DFT results

crystal & space group & system & experiment & theory & remark & result \\
\hline
Föppl-structure lithium peroxide & - & - & optical gap 3.0 eV (powder, 295 K, UV/Vis diffuse reflectance) & PBE0 & - & calculated bandgap energy 5.46 eV \\
ordered Zr$_{0.5}$Ti$_{0.5}$ & Amm2, #38 & start: r²SCAN & - & G₀W₀@r²SCAN & - & G0W0 electron lifetime at 2 eV 3.0 fs; single-shot GW inelastic MFP of excited electrons at 2 eV 0.6 nm; G0W0 hole lifetime at 2 eV 3.0 fs; G0W0 hole inelastic mean free path at 2 eV 0.6 nm; single-shot GW inelastic MFP of excited electrons at 5 eV 0.2 nm \\
calcite-type aluminum orthoborate & R$\bar{3}$c, #167 & temperature: 300 & - & Boltzmann equation in r²SCAN & - & average lattice thermal conductivity at 300 K from the Boltzmann transport equation with r2SCAN 44.30 W/m-K; lowest principal lattice thermal conductivity at 300 K from the phonon Boltzmann equation with r2SCAN force constants 42.52 W/m-K; max-to-min anisotropy ratio of the phonon thermal conductivity at 300 K from r²SCAN BTE calculations 1.06; mean fractional phonon linewidth at T = 300 K from r²SCAN Boltzmann transport calculations 0.55 %; fractional contribution of intermode tunnelling to κ$_{ph}$ at T = 300 K from the phonon Boltzmann equation in r2SCAN 1.04 % \\
Na$_{2}$MgMnF$_{6}$ (sodium magnesium manganese fluoride) & Pna2$_{1}$, #33 & (201) facet & - & r²SCAN+U & - & surface energy σ 0.61 J m⁻² \\
CrMo$_{8}$O$_{27}$ (chromium molybdenum oxide) & Ama2, #40 & - & - & r²SCAN+U & - & shear elastic modulus 36 GPa; Young's modulus (Y) 83 GPa \\
Ba$_{3}$O (barium oxide) & P6$_{3}$/mcm, #193 & - & - & r²SCAN+rVV10 & - & largest site-resolved magnetic moment 0.06 μB; magnetization 0.08 T; absolute value of the spin polarization at E$_{F}$ 20 % \\
(001) PtRh$_{3}$Y$_{3}$LaSbTe$_{3}$ surface & Amm2, #38 & - & - & r²SCAN & may be polar & surface energy σ 0.93 J m⁻² \\
MgCuAs (magnesium copper arsenide) & I$\bar{4}$c2, #120 & - & MgCuAs (P4/nmm): volume 16.31 Å³/atom (diffraction) & r²SCAN & - & V/N 16.6 Å^3/atom \\
zinc antimonate & P4$_{2}$/mnm, #136 & - & - & strained cells' levels (r²SCAN, without spin-orbit coupling) & - & electron deformation potential 10.0 eV \\
Li$_{3}$BO & R$\bar{3}$m, #166 & spin-orbit: if heavy & - & isotropic Eliashberg theory in r²SCAN & - & T$_{c}$ (isotropic Migdal–Eliashberg) 4.7 K \\
MgPtBi & F-43m & - & - & r²SCAN+rVV10 & - & formation enthalpy -0.57 eV/atom \\
K$_{2}$N$_{4}$O$_{3}$ & Pmc2$_{1}$, #26 & - & - & r²SCAN+rVV10 & - & D$_{calc}$ 2.28 g/cm³; decomposition energy (negative if stable) 76 meV/atom; cohesive energy 4.00 eV/atom \\
ordered Ga$_{0.625}$Al$_{0.375}$As & P$\bar{4}$, #81 & - & - & HSEsol & - & formation enthalpy -0.51 eV/atom \\
Y2WO6 & P212121 & - & Y2WO6 (P2/c): formation enthalpy -2929 kJ/mol & r²SCAN & - & formation enthalpy -3.31 eV/atom \\
Li$_{2}$BaW$_{2}$O$_{8}$ (lithium barium tungsten oxide) & P2$_{1}$/c, #14 & - & - & r²SCAN & - & shear elastic modulus 11 GPa; Young's modulus (Y) 28 GPa \\
Sc$_{3}$C$_{4}$ (scandium carbide) & P2/c, #13 & - & - & r²SCAN & - & wavenumber of the softest optical phonon 84 cm-1; frequency of the highest optical mode at q = 0 neglecting LO–TO splitting 1643 cm-1; root-mean-square vibrational frequency 548 cm-1 \\